Computed values

a (11-20)-oriented rhombohedral GaBNSb surface (R3m) (3.5 Å thick) was studied in LDA, where its calculated energy band gap equals 1.45 eV.

Within optB88-vdW, rhombohedral ZnSiN$_{2}$ (zinc silicon nitride) (R3m) is found to have a calculated energy band gap of 0.77 eV.

Within PBE+D3(BJ), a 2D sheet of monoclinic ordered ZrSe$_{1.5}$S$_{1.5}$ (Pm) (2 ML) is found to have a calculated energy band gap of 0.29 eV.

Within PBE0, tetragonal tin lead selenide (SnPbSe$_{2}$) (P4/mmm) is found to have a calculated energy band gap of 0.55 eV.

Within LDA, a (010)-oriented orthorhombic Fe-Co compound Fe$_{3}$Co surface (Cmmm) (5.9 Å thick) is found to have a calculated energy band gap of 0.00 eV.

trigonal ordered Cd$_{0.5}$Zn$_{0.5}$S$_{0.5}$Se$_{0.5}$ (P3m1) was studied in PW91, where its calculated energy band gap equals 1.06 eV. Experimentally, Cd0.5Zn0.5S0.5Se0.5 (wurtzite, P63mc) has a band gap of 2.45 eV (film, 300 K, optical transmission).

chloromagnesite (magnesium chloride) was studied in PBE+D3(BJ), where its calculated energy band gap equals 5.56 eV. Experiment gives it a band gap of 9.2 eV.

Within LDA, the (001) surface of AgO4I (I41/a) (5.8 Å film) (remark: doubtful: this method may have relaxed the cell to another structure than the given one) is found to have a calculated energy band gap of 0.00 eV. Experiment gives bulk AgO4I (I41/a) a band gap of 1.69 eV (direct).

Within mBJ, orthorhombic ordered K$_{0.5}$Rb$_{0.5}$Mg$_{2}$AsS (C222) is found to have a calculated energy band gap of 2.02 eV.

Within HSE06, tetragonal barium strontium bismuth chloride (BaSrBiCl) (P4/mmm) (remark: doubtful: the step to a band edge, which was taken from another method's bands, may not hold here) is found to have a calculated energy band gap of 0.00 eV.

monoclinic ordered Al$_{0.7}$In$_{0.1}$Ga$_{0.2}$P (Pm) was studied in HSE03, where its calculated energy band gap equals 2.02 eV.

cubic In$_{3}$BN$_{4}$ (P-43m) was studied in PBE, where its calculated energy band gap equals 0.00 eV.

Within PBE, a (100)-oriented orthorhombic Ru-Pt compound Ru$_{3}$Pt surface (Imm2) (5.4 Å thick) is found to have a calculated energy band gap of 0.00 eV.

The (11-20) surface of Ba2PCl (R-3m) (6.9 Å film) was studied in HSE06@PBE, where its calculated energy band gap equals 1.23 eV.

tetragonal Zr$_{2}$Si (dizirconium silicide) (I4/mcm) was studied in LDA, where its calculated energy band gap equals 0.00 eV. In the lab, Zr2Si (I4/mcm) shows a band gap of 0 eV (tetragonal, metallic, no gap).

A (001) film of CaBi2 (about 9 Å thick, with Sr for the outermost Ca) was studied in PBEsol, where its calculated energy band gap equals 0.00 eV.

Within PBEsol, the (110) surface of FeCoNi2B2 (Fmm2) (5.4 Å film) is found to have a calculated energy band gap of 0.00 eV.

Within HSE06@PBE, monoclinic ordered Ge$_{0.5}$Si$_{0.5}$O$_{2}$ (C2) is found to have a calculated energy band gap of 6.48 eV.

rhombohedral ordered ScIn$_{0.5}$Ga$_{0.5}$O$_{3}$ (R3) was studied in HSE06, where its calculated energy band gap equals 5.01 eV.

a (110)-oriented 3C-silicon carbide surface (F-43m) (20.1 Å layer with hydrogen surface passivation) was studied in HSE06@PBE, where its calculated energy band gap equals 2.46 eV. In the lab, bulk SiC (3C, F-43m) shows a band gap of 2.4 eV (indirect, low temperature).

Within PBE, a (11-20)-oriented rhombohedral ordered PbS$_{0.8}$Te$_{0.2}$ surface (R-3m) (8.6 Å thick) is found to have a calculated energy band gap of 1.31 eV.

Within HSEsol, a 2D sheet of monoclinic ordered SnS$_{1.5}$Se$_{0.5}$ (Pm) (1-layer-thick film) is found to have a calculated energy band gap of 1.76 eV.

Within HSE06, a (110)-oriented zinc-blende aluminum nitride surface (4.6 Å thick) is found to have a calculated energy band gap of 2.80 eV. In experiments on bulk AlN (zincblende, F-43m), the band gap is 5.34 eV.

rhombohedral ordered Ga$_{0.6}$Al$_{0.4}$Sb (R3m) was studied in PBE (remark: doubtful: the gap is so narrow that the bands may be crossed or inverted), where its calculated energy band gap equals 0.09 eV. Experimentally, Ga0.6Al0.4Sb (alloy, F-43m) has a band gap of 1.16 eV (300 K, cast ingot, p-type 8.6e17 to 2.8e18 cm-3, optical).